DFT results

PET-OMat-S (machine-learned potential) gives PdNiGe2 (palladium nickel germanide) in P21/m a shear modulus (VRH average) of 44.65 GPa and a Young's modulus E in the Hill approximation of 119.6 GPa.
HSE06 gives a (11-20)-oriented ordered Ga0.5Al0.5P0.5Sb0.5 surface in P3m1 (thickness t = 4.1 Å) a computed minimum direct energy gap of 2.378 eV.
vdW-DF-cx gives LaYAg2W4O16 in C2 a ΔE_mix vs. C2/m LaAgW2O8 and C2/m YAgW2O8 of 5.246 meV/atom.
MACE-MPA-0 (machine-learned potential) predicts that ordered SrHf0.5Ti0.5O3 in P4/mbm has a formation energy per atom of -3.42 eV per atom.
PBE+D3(BJ) predicts that LaYC2I2 in Cm has a cell volume per atom of 25.8 Å^3/atom.
PBE gives IrRu3Rh6Ni2Al12 in Fmm2 a formation energy per atom of -0.91 eV per atom.
PBE predicts that the (001) surface of Pt3Au in C2/c (9.1 Å film) (remark: doubtful: it includes the strain energy of another functional's geometry) has a γ_surf of 1.15 J/m^2.
rev-vdW-DF2 predicts that a two-dimensional structure of rucklidgeite (PbBi2Te4) (1-layer slab) has a formation energy per atom of -0.22 eV per atom.
PET-OMAD-S (machine-learned potential) gives a neutral vacant carbon site (Va_C) (next to 3 Hf and 3 Mo) in Hf2Zr2MoC5 (hafnium zirconium molybdenum carbide) in R-3m (vs. pure elements, 30 atoms/cell) a formation energy E_f of -0.16 eV.
PET-OMAD-S (machine-learned potential) predicts that a (11-20)-oriented CuGaSSe surface in P3m1 (thickness t = 7.9 Å) has a γ_surf of 0.18 J/m^2.
PBEsol predicts that the (110) surface of Au2AgSn in Cmcm (10.2 Å film) has a ⟨dNN⟩ of 2.849 angstrom, a z_max − z_min of the slab's atomic positions of 9.188 angstrom and a separation of the closest pair of atoms of 2.796 angstrom.
r2SCAN predicts that the (100) surface of Cd5S2Se2Te in Imm2 (6.4 Å film) has an ionization energy of 5.88 eV.
HSE06 predicts that a (100)-oriented θ-aluminum oxide surface (thickness t = 17.4 Å) has an E_vac − E_CBM of 2.08 eV. As measured, Al2O3 (amorphous) has an electron affinity of 3 eV.
r2SCAN+D4 gives lithium bismuthate in R-3 an electron effective mass m* of 0.39 m0.
HSE06@PBE gives hexagonal InGaO3 a computed minimum direct energy gap of 3.683 eV. Experiment gives InGaO3 (β-Ga2O3 type, C2/m) a band gap of 3.3 eV (approximate).
SevenNet-0 (machine-learned potential) predicts that ScCoSn in Fmmm (remark: doubtful: it relaxed to a cell whose proportions differ from the given one's by over 8%) has a lowest zone-centre optic mode frequency (negative when imaginary) of 63.67 1/cm.
PW91 predicts that a (010)-oriented surface of Nb3TiO8 (niobium titanium oxide) in Cmmm (thickness t = 10.4 Å) has an average DOS within approximately ±0.2 eV of the Fermi level of 0.582 states/eV per atom.
r2SCAN predicts that a (010)-oriented ordered Zr1.5Ti0.5N surface in Amm2 (thickness t = 15.4 Å) (remark: doubtful: it includes the strain energy of another functional's geometry) has a γ_surf of 2.32 J/m^2.
LDA gives a two-dimensional structure of Ti2AsPCl2 in Pm (layer count 2) (remark: doubtful) an ionization energy of 5.28 eV.
r2SCAN gives cadmium incorporated on the magnesium sublattice (Cd_Mg) in C15 Mg2La in Fd-3m (1 of 16 replaced) a ΔE_sub of -0.52 eV.
SevenNet-0 (machine-learned potential) predicts that iodine incorporated on the selenium sublattice (I_Se) in ordered PbS0.5Se0.5 in R-3m (1 of 7 replaced) has a ΔE_sub of -0.10 eV.
PBE predicts that a (11-20)-oriented ordered Cd0.5Zn0.5Se surface in R3m (thickness t = 4.1 Å) has a computed bandgap energy of 2.12 eV. As measured, bulk Cd0.5Zn0.5Se (alloy, F-43m) has a band gap of 2.1 eV (experimental value quoted from Adachi's 2009 compilation).
PBEsol gives antimony incorporated on the tin sublattice (Sb_Sn) in ordered Sn0.1Si0.9 in I-4m2 (1 of 5 replaced) an a of 3.917 angstrom, a lattice parameter c of 27.75 angstrom, an average nearest-neighbor distance at the 4-coordinate dopant site of 2.568 angstrom and a relative change in volume per atom of -0.232 %.
HSE06@PBE gives the (11-20) surface of MgZnO2 in P3m1 (4.9 Å film) an ionization energy of 7.15 eV.
PBE predicts that BaPd2PAs in P4mm (remark: doubtful) has an average DOS within approximately ±0.4 eV of the Fermi level of 0.398 states/eV per atom.
PET-OMat-S (machine-learned potential) gives Ag substituting for Pb (site 2 of 2) in Pb4CdSnTe6 in P-3m1 (1 in 12) a ΔE_sub of 0.95 eV.
SevenNet-0 (machine-learned potential) gives a neutral oxygen interstitial defect (O_i) in Hf2ZrCN2 in P-3m1 (vs. pure elements, 24 atoms/cell) a formation energy E_f of -0.73 eV.
r2SCAN+rVV10 gives a (110)-oriented half-Heusler yttrium platinum antimonide surface (thickness t = 6.9 Å) (remark: doubtful) a work function of 3.72 eV.
PBEsol gives the (11-20) surface of CdHgSTe in R3m (8.7 Å film) an E_vac − E_CBM of 4.46 eV.
AM05 predicts that the (11-20) surface of CdHgSeTe in R3m (4.5 Å film) has a γ_surf of 0.20 J/m^2.
LDA (VWN) gives a (001) film of Cu3Al2 (about 8 Å thick ({210} on the underlying cubic axes)) an average DOS within approximately ±0.2 eV of the Fermi level of 0.344 states/eV per atom.
optB88-vdW gives the (110) surface of K3GaP2 in C2/c (7.3 Å film) an ionization energy of 3.58 eV.